HfWN2 in No. 164 by AM05 => N(E) within ~0.4 eV of EF 0.264 states/eV per atom, E − E(C2/m ordering) 36.25 meV per atom
Al3Ni2 in No. 166 by PW91 => N(E) within ~0.2 eV of EF 0.629 states/eV per atom
ZnSiN2 in No. 156 by PBEsol (remark: doubtful) => E_f -0.56 eV/atom
Mn2ZrSnO6 in No. 146 by r2SCAN => net spin moment 0.00 Bohr magnetons per atom
Si7C3 in R3m, +1.5% biaxial strain in the (0001) plane by MEAM (force field) => average volume per atom 14.4 A^3/atom
ordered W0.5Mo0.5 in No. 67, under biaxial strain of +1% in the (010) plane by LDA => N(E) within ~0.2 eV of EF 0.545 states/eV per atom, mean carrier speed at the Fermi energy 7.252 10⁵ m/s
TaZn2 in No. 227, under uniaxial strain of +1% in the [111] direction by PBE => theoretical energy band gap 0.00 eV
Au4In7Sb in Amm2 by PET-OMAD-S (machine-learned potential) => Hill-averaged shear modulus GH 11.92 GPa, Young's modulus (Voigt–Reuss–Hill average) 33.84 GPa, isotropic Poisson ratio (VRH) 0.420, aggregate compressional wave velocity VP 2.928 km s⁻¹, transverse elastic wave velocity in the polycrystal 1.089 km s⁻¹, elastic Debye temperature θD 128.3 K
NiCu5 in No. 12 by PBEsol => average volume per atom 11.1 A^3/atom
ordered ScGa0.5Al0.5S3 in No. 8 by HSEsol => theoretical energy band gap 1.51 eV
FeSi-type OsSi in No. 198 by r2SCAN => average volume per atom 13.5 A^3/atom; vs experiment: volume = 13.22 Å³/atom (diffraction)
ordered Sn0.25Ge0.75 in No. 164, under biaxial strain of -1.6% in the (0001) plane by LDA (remark: without LO-TO splitting) => top zone-centre optical mode 283 cm-1
TiHf2SiO8 in No. 6 by r2SCAN => Ti-site bond length averaged over the 6 nearest neighbours 1.977 angstrom
YMn2O4 in No. 15, under biaxial strain of +1% in the (001) plane by PBE (remark: not the ground state) => a-axis lattice constant 8.998 angstrom, unit cell dimension b 8.799 angstrom, c 6.352 angstrom, crystal density 4.703 g cm⁻³, nearest-neighbor distance averaged over all atoms 2.030 angstrom, minimum distance from Y to its nearest neighbors 2.246 angstrom
SnGeCS in No. 160, under an applied pressure of 8 GPa by PBEsol => volumetric strain -9.390 %
Co2Au3In3 in No. 156 by rVV10 => average volume per atom 21.6 A^3/atom
marcasite-type RuTe2, under uniaxial strain of +3.6% in the [100] direction by PBE+rVV10L => strain energy 11.49 meV per atom, uniaxial stress (tension positive) 4.467 GPa
Ta3VSe10 in No. 38 by PBE+U (remark: doubtful) => average electron effective mass 1.41 m_0
Cu2PI in No. 187, under an applied pressure of 6 GPa by rev-vdW-DF2 => N(E) within ~0.4 eV of EF 0.352 states/eV per atom
cubic SrSnO3 in Pm-3m, at 7.5 GPa by PBEsol (remark: doubtful) => mh* (harmonic average over directions) 0.965 m_0
Nb3AsP2 in No. 8, Cm ordering, 42% unlike pairs by r2SCAN (remark: doubtful: it includes the strain energy of another functional's geometry) => E_f -0.95 eV/atom
ordered BaZr0.5Ti0.5O3 in No. 123 by PBE => average volume per atom 14.2 A^3/atom
SrAgSBr in P4/nmm by r2SCAN => average volume per atom 25.9 A^3/atom
Cu2O in No. 224, (001) in-plane biaxial strain of +2.4%, no out-of-plane cell relaxation by PBEsol (remark: without LO-TO splitting) => top zone-centre optical mode 612 cm-1; vs experiment: unstrained Cu2O (cuprite, Pn-3m): highest zone-centre phonon = 605 cm⁻¹ (single crystal, infrared reflectance with Kramers-Kronig transformation)